Simulation summary

We ran r2SCAN+rVV10 on In₃Te (Im3̄m) and found that its volume is 29.1 Å³/atom. We ran DFT-r2SCAN on Mn₂Sr₂OSe₂F₂ (I4/mmm) and found that its volume is 18.0 Å³/atom. When CuCoZr₂Ge₂ (I4̄2d) is calculated with DFT-r2SCAN, the volume is 17.0 Å³/atom. We ran r2SCAN+rVV10 on gallium selenide (P6̄m2) and found that its volume is 24.5 Å³/atom. In the lab, it shows a volume of 24.14 Å³/atom (diffraction). We ran DFT-r2SCAN on Au₃Rb₄Br (Cmcm) and found that its volume is 37.9 Å³/atom. We ran r2SCAN+rVV10 on Al₉Sb₅Te₆ (Pmm2) and found that its volume is 32.9 Å³/atom. When Cu₃CsO₂ (P3̄m1) is calculated with r2SCAN+U, the volume is 20.9 Å³/atom. When it is measured, the volume is 21.65 Å³/atom (diffraction). We ran DFT-r2SCAN on Sr8Be2GeSi5B4O28 (P1) and found that its volume is 12.2 Å³/atom. We ran r2SCAN+rVV10 on Ga₂ZnCo (I4/mmm) (spin polarisation off) and found that its volume is 12.9 Å³/atom. We ran DFT-r2SCAN on hexagonal tungsten carbide and found that its volume is 10.4 Å³/atom. Experiment gives it a volume of 10.38 Å³/atom (300 K, diffraction). When GaCsTe₂ (C2/c) is calculated with vdW-DF-cx, the volume is 38.7 Å³/atom. Measurements on it find a volume of 38.40 Å³/atom (diffraction). When YIrH6 (R-3m) is calculated with DFT-r2SCAN, the volume is 8.4 Å³/atom. When V₆MgO₁₅ (Cm) is calculated with DFT-r2SCAN, the volume is 12.1 Å³/atom. When Ir₆La₄O₁₉ (I23) is calculated with DFT-PBEsol, the volume is 12.6 Å³/atom. When V₆ZnMg₈O₂₄ (I4̄) is calculated with DFT-HSE06, the volume is 11.4 Å³/atom. When Cr₃Ni₂RbCsO₁₂ (P2₁3) is calculated with r2SCAN+U, the volume is 14.6 Å³/atom. We ran DFT-HSE06 on LiTaIrGa (F-43m) and found that its volume is 14.2 Å³/atom. We ran r2SCAN+rVV10 on RbErMgCl6 (P312) and found that its volume is 30.1 Å³/atom. When CdSc2O4 (Fd-3m) is calculated with DFT-r2SCAN, the volume is 13.0 Å³/atom. We ran DFT-r2SCAN on Pt₃Mg₂O₈ (R3̄m) and found that its volume is 11.8 Å³/atom. We ran optB86b-vdW on Bi3Se4 (R-3m) and found that its volume is 29.0 Å³/atom. As measured, it has a volume of 29.67 Å³/atom (diffraction). We ran HSEsol on ZrHf₂GeO₈ (I4̄2m) and found that its volume is 10.6 Å³/atom. We ran DFT-HSE06 on Y₂CS (Fd3̄m) and found that its volume is 18.9 Å³/atom. When Hf₄AlN₃ (P6₃/mmc) is calculated with DFT-r2SCAN, the volume is 13.6 Å³/atom. We ran r2SCAN+U on CoK₂O₃ (Cmcm) and found that its volume is 18.0 Å³/atom. We ran DFT-r2SCAN on BeBaSiSe₄ (Ama2) and found that its volume is 27.2 Å³/atom. We ran r2SCAN+D4 on Ge₂SiAs (R3̄m) and found that its volume is 22.5 Å³/atom. We ran DFT-r2SCAN on ZrHf₂B₂C₂ (R3m) and found that its volume is 11.6 Å³/atom. When Zn₅Rb₂Sb₄ (Cmcm) is calculated with DFT-HSE06, the volume is 27.1 Å³/atom. In experiments on Zn5Rb2Sb4 (Cmcm), the volume is 26.49 Å³/atom (200 K, diffraction). We ran DFT-r2SCAN on Cu₅LiRb₂Se₆ (P4̄m2) and found that its volume is 22.7 Å³/atom. We ran DFT-r2SCAN on VMn2Co3Ge3 (Ima2) and found that its volume is 13.0 Å³/atom. When Ir₂Zr₂GeTe (P4̄m2) is calculated with DFT-PBEsol, the volume is 19.9 Å³/atom.